{"formula": "FePd4", "sg": "No. 87", "xc": "r2SCAN+rVV10", "total magnetic moment per atom [μB/atom]": 0.91}
{"formula": "zinc telluride", "sg": "No. 166", "case": "2D sheet, 1-layer", "xc": "rSCAN", "ionization potential [eV]": 5.38, "lab value": "ZnTe (F-43m): ionisation energy 5.79 eV"}
{"formula": "(010) NbFeGe surface", "sg": "No. 62", "case": "7.6 Å thin film", "xc": "PBEsol", "average DOS within approximately ±0.2 eV of the Fermi level [states/eV per atom]": 0.857, "spin polarisation in the vicinity of the Fermi level [%]": -7.16, "maximum site-projected spin moment [μ_B]": 2.274}
{"formula": "Ca2RuNiGe2", "sg": "No. 115", "case": "neutral germanium-on-ruthenium antisite, 24 atoms per supercell, pure elements as reference", "xc": "MS0", "remark": "doubtful: it includes the strain energy of another functional's geometry", "energy of formation [eV]": 0.67}
{"formula": "(11-20) NbW4Mo surface", "sg": "No. 156", "case": "4.5 Å thin film", "xc": "r2SCAN+SOC", "calculated bandgap [eV]": 0.00}
{"formula": "Ba2Au3Zn4Sn", "sg": "No. 21", "case": "copper incorporated on the zinc sublattice (site 2 of 3), 1-in-12 replacement", "xc": "r2SCAN", "energy of substitution [eV]": 0.54}
{"formula": "SrSnSeTe", "sg": "No. 25", "case": "lanthanum incorporated on the strontium sublattice, 1-in-8 replacement", "xc": "r2SCAN+rVV10", "remark": "doubtful: it includes the strain energy of another functional's geometry", "energy of substitution [eV]": 0.32}
{"formula": "(11-20) RbBrF2 surface", "sg": "No. 166", "case": "6.8 Å thin film", "xc": "HSE06", "mean nearest-neighbour distance [Å]": 2.158, "vertical distance between the film's topmost and bottommost nuclei [Å]": 4.407, "smallest interatomic separation [Å]": 1.955}
{"formula": "BeAg2SnS4", "sg": "I-42m", "case": "(100) surface, 13.1 Å film", "xc": "HISS", "remark": "doubtful: it includes the strain energy of another functional's geometry", "γ_surf [J/m²]": 0.81}
{"formula": "InAuCuBi", "sg": "No. 156", "xc": "LDA", "remark": "doubtful: it includes the strain energy of another functional's geometry", "E_form [eV/atom]": -0.06}
{"formula": "MgInAl", "sg": "No. 107", "case": "neutral missing aluminum atom, 27 atoms per supercell, pure elements as reference", "xc": "PET-OMAD-S (machine-learned potential)", "energy of formation [eV]": 0.07}
{"formula": "(11-20) cesium hexafluoroaurate surface", "sg": "No. 166", "case": "8.1 Å thin film", "xc": "r2SCAN+rVV10", "ionization potential [eV]": 9.19}
{"formula": "MoPt3Ni3", "sg": "P63/m", "case": "(0001) surface, 6.4 Å film", "xc": "vdW-DF2", "remark": "doubtful: it includes the strain energy of another functional's geometry", "γ_surf [J/m²]": 1.07}
{"formula": "MnSnPb", "sg": "No. 46", "xc": "MACE-MPA-0 (machine-learned potential)", "bulk modulus B [GPa]": 46}
{"formula": "H2Cu3O2F4", "sg": "No. 14", "case": "chlorine incorporated on the oxygen sublattice, 1-in-8 replacement", "xc": "r2SCAN", "remark": "not the ground state", "energy of substitution [eV]": 2.06}
{"formula": "ThNAt", "sg": "No. 129", "xc": "optB86b-vdW", "directionally averaged hole effective mass (harmonic mean) [m_e]": 0.414}
{"formula": "1T-titanium diselenide", "case": "tin incorporated on the selenium sublattice, 1-in-18 replacement", "xc": "rev-vdW-DF2", "energy of substitution [eV]": 1.78}
{"formula": "(11-20) CsZnInCl6 surface", "sg": "No. 149", "case": "6.5 Å thin film", "xc": "PBEsol", "ionization potential [eV]": 7.47}
{"formula": "(10-10) Nb2RuAl3 surface", "sg": "No. 194", "case": "4.5 Å thin film", "xc": "r2SCAN+SOC", "calculated bandgap [eV]": 0.00}
{"formula": "In2Al3Sb5", "sg": "No. 119", "case": "neutral missing aluminum atom (site 2 of 2), 30 atoms per supercell, pure elements as reference", "xc": "HSE06", "remark": "doubtful: it includes the strain energy of another functional's geometry", "energy of formation [eV]": 3.39}
{"formula": "LaYBi2", "sg": "No. 166", "case": "phosphorus incorporated on the bismuth sublattice, 1-in-14 replacement", "xc": "r2SCAN", "energy of substitution [eV]": -0.78}
{"formula": "Ru2Ni3Al5", "sg": "No. 65", "xc": "HSE06", "average DOS within approximately ±0.2 eV of the Fermi level [states/eV per atom]": 0.320}
{"formula": "(101) YScSn surface", "sg": "No. 129", "case": "7.7 Å thin film", "xc": "PBEsol", "γ_surf [J/m²]": 1.46}
{"formula": "La2Pd2Cu", "sg": "No. 71", "xc": "r2SCAN", "atomic volume [Å³ per atom]": 22.3}
{"formula": "diamond (carbon)", "xc": "HSE06@PBE", "calculated width of the largest electronic gap close to EF [eV]": 5.322, "calculated electronic gap between occupied and empty levels [eV]": 5.322, "lab value": "band gap 5.5 eV (diamond)"}
{"formula": "RhTeS2", "sg": "No. 166", "xc": "r2SCAN", "average DOS within approximately ±0.2 eV of the Fermi level [states/eV per atom]": 0.288, "average electron speed at the Fermi level [10⁵ m/s]": 6.323}
{"formula": "(100) MoCo3 surface", "sg": "No. 59", "case": "6.0 Å thin film", "xc": "r2SCAN", "remark": "doubtful", "average DOS within approximately ±0.2 eV of the Fermi level [states/eV per atom]": 0.896, "spin polarisation in the vicinity of the Fermi level [%]": -17.91, "maximum site-projected spin moment [μ_B]": 1.450}
{"formula": "(110) Ti4MoCo3 surface", "sg": "No. 123", "case": "8.5 Å thin film", "xc": "EAM (force field)", "γ_surf [J/m²]": 1.72}
{"formula": "HfZr2N", "sg": "No. 166", "case": "fluorine incorporated on the nitrogen sublattice, 1-in-7 replacement", "xc": "r2SCAN", "average DOS within approximately ±0.4 eV of the Fermi level [states/eV per atom]": 0.871}
{"formula": "Ba4Zn3Ge", "sg": "No. 25", "case": "neutral missing zinc atom (site 1 of 3), 32 atoms per supercell, pure elements as reference", "xc": "r2SCAN", "energy of formation [eV]": 0.81}
{"formula": "(001) MnAu5Cu6 surface", "sg": "No. 71", "case": "17.8 Å thin film", "xc": "PBEsol", "total magnetic moment per atom [μB/atom]": 0.33}
{"formula": "BaNi2Si", "sg": "Pmmn", "case": "(100) surface, 8.0 Å film", "xc": "PBEsol", "remark": "doubtful", "average DOS within approximately ±0.2 eV of the Fermi level [states/eV per atom]": 0.617}